{"formula": "CuPTe₂", "sg": "No. 166", "xc": "GGA-PBEsol", "volume [Å³/atom]": 20.9}
{"formula": "In₂AlGaAs₄", "sg": "No. 156", "case": "under 6 GPa pressure", "xc": "HSE", "theoretical band gap [eV]": 1.23}
{"formula": "CuInSn", "sg": "No. 107", "case": "under 1 GPa pressure", "xc": "MS2", "remark": "doubtful", "density of states within about 0.2 eV of the Fermi level [states/eV per atom]": 0.471, "mean Fermi velocity [10⁵ m/s]": 9.556}
{"formula": "Bi₂RuFeO₆", "sg": "No. 146", "case": "(11-20) plane strained biaxially by -2%", "xc": "SevenNet-0 (machine-learned potential)", "volume [Å³/atom]": 12.9}
{"formula": "Co₃Pt₂Si₁₀", "sg": "No. 139", "case": "(100) plane strained biaxially by -0.5%", "xc": "PET-OMat-S (machine-learned potential)", "volume [Å³/atom]": 14.0}
{"formula": "Li₂TaNbO₆", "sg": "No. 38", "xc": "DFT-LDA", "formation energy [eV/atom]": -2.80}
{"formula": "In₂Au₂O₃S₃", "sg": "No. 5", "case": "(100) plane strained biaxially by -1%", "xc": "GGA-PBEsol", "theoretical smallest direct gap [eV]": 0.960}
{"formula": "Pb3ZrTi2O9", "sg": "Cmm2", "case": "at 2.5 GPa", "xc": "PET-OMAD-S (machine-learned potential)", "remark": "without LO-TO splitting", "highest zone-center phonon frequency [cm-1]": 750}
{"formula": "Ta₂GeC", "sg": "No. 115", "xc": "GGA-PBE", "formation energy [eV/atom]": 0.29}
{"formula": "Mg₃Zn₅O₈", "sg": "No. 8", "xc": "HSE06@PBE", "theoretical smallest direct gap [eV]": 3.389}
{"formula": "BaCaMg₄P₄", "sg": "No. 10", "xc": "GGA-PBEsol", "mean electron effective mass [m_e]": 0.36}
{"formula": "CuMoN₂", "sg": "No. 194", "xc": "WC", "net magnetic moment [μB/atom]": 0.00}
{"formula": "K6MnTe4", "sg": "P63mc", "case": "spins alternating (0001) planes", "xc": "GGA-PBE", "largest spin moment on one atom [μB]": 4.052}
{"formula": "WMo₃S₆Se₂", "sg": "No. 8", "xc": "PBE+D3(BJ)", "volume [Å³/atom]": 17.9}
{"formula": "MgCd2S3", "sg": "P63mc", "case": "+2% biaxial strain in the (10-10) plane", "xc": "GGA-PBE", "hole mass (harmonic mean over directions) [m_e]": 0.468, "energy relative to the unstrained cell [meV/atom]": 4.471, "mean in-plane stress, positive in tension [GPa]": 1.549}
{"formula": "beta-Zr₂N₂S", "xc": "GGA-PBE", "remark": "doubtful", "volume [Å³/atom]": 14.6, "expt.": "volume 14.47 Å³/atom (diffraction)"}
{"formula": "Ga3AlAs4", "sg": "Cm", "case": "+4.5% uniaxial strain along [001]", "xc": "GGA-PBE", "hole mass (harmonic mean over directions) [m_e]": 0.585}
{"formula": "tetragonal Nb₅Ge₃", "xc": "GGA-PBE", "remark": "doubtful: it includes the strain energy of another functional's geometry", "formation energy [eV/atom]": -0.45}
{"formula": "CuAu-ordered InGaP₂", "xc": "r²SCAN", "elastic constant C33 [GPa]": 119.1, "elastic constant C44 [GPa]": 55.88, "Poisson's ratio (Hill average)": 0.262, "Vickers hardness (empirical estimate) [GPa]": 6.567, "longitudinal speed of sound in a polycrystal [km/s]": 5.490, "transverse speed of sound in a polycrystal [km/s]": 3.120}
{"formula": "Nb₂CN", "sg": "No. 227", "xc": "r²SCAN", "remark": "doubtful: it includes the strain energy of another functional's geometry", "formation energy [eV/atom]": -0.97}
{"formula": "La₂Sb", "sg": "No. 139", "case": "under biaxial strain of +2% in the (001) plane, other dimensions fixed", "xc": "GGA-PBE", "density of states within about 0.2 eV of the Fermi level [states/eV per atom]": 1.416, "energy relative to the unstrained cell [meV/atom]": 8.715, "mean in-plane stress, positive in tension [GPa]": 2.035}
{"formula": "Ga3AlB2N6", "sg": "Amm2", "xc": "rev-vdW-DF2", "volume [Å³/atom]": 12.6}
{"formula": "Ag₃CuIn₈", "sg": "No. 21", "case": "-2.4% [100] uniaxial strain", "xc": "PET-OMat-S (machine-learned potential)", "remark": "doubtful: it relaxed to a cell whose proportions differ from the given one's by over 8%", "volume [Å³/atom]": 22.5}
{"formula": "Mg2CdZnO4", "sg": "Pm", "case": "+2% biaxial strain in the (001) plane", "xc": "PBE0@PBE", "theoretical smallest direct gap [eV]": 3.479}
{"formula": "TaTi₄C₅", "sg": "No. 166", "case": "(0001) plane strained biaxially by -0.75%", "xc": "GGA-PBEsol", "lattice constant a [Å]": 3.043, "lattice constant c [Å]": 37.53, "density [g/cm³]": 7.158, "mean distance to the nearest neighbour [Å]": 2.149, "shortest distance from C to its first shell of neighbours [Å]": 2.136, "longest distance from C to its first shell of neighbours [Å]": 2.183}
{"formula": "ScPb2BiO6", "sg": "Imm2", "case": "on the lattice of ScPb2SbO6", "xc": "RPBE", "theoretical band gap [eV]": 2.05}
{"formula": "Pb₄GeSeTe₄", "sg": "No. 160", "case": "(0001) plane strained biaxially by -1.6%", "xc": "GGA-PBEsol", "strain normal to the (0001) plane [%]": 1.694}
{"formula": "rhombohedral aluminum carbide", "case": "+1.2% [1-100] uniaxial strain", "xc": "MACE-MPA-0 (machine-learned potential)", "energy relative to the unstrained cell [meV/atom]": 1.083, "uniaxial stress, positive in tension [GPa]": 2.472}
{"formula": "Sr2Cu3O4Br2", "sg": "I4/mmm", "case": "-1% uniaxial strain along [001]", "xc": "vdW-DF", "density of states within about 0.4 eV of the Fermi level [states/eV per atom]": 0.310, "largest spin moment on one atom [μB]": 0.000}
{"formula": "Na2SeO", "sg": "P31m", "xc": "GGA-PBEsol", "theoretical band gap [eV]": 0.51}
{"formula": "KScFe₂O₄", "sg": "No. 123", "xc": "GGA-PBE", "density of states within about 0.2 eV of the Fermi level [states/eV per atom]": 0.426, "spin polarisation near the Fermi level [%]": -57.23, "largest spin moment on one atom [μB]": 2.816}
{"formula": "Pb₆SSe₅", "sg": "No. 12", "case": "under 4 GPa pressure", "xc": "SevenNet-l3i5 (machine-learned potential)", "volume [Å³/atom]": 27.5}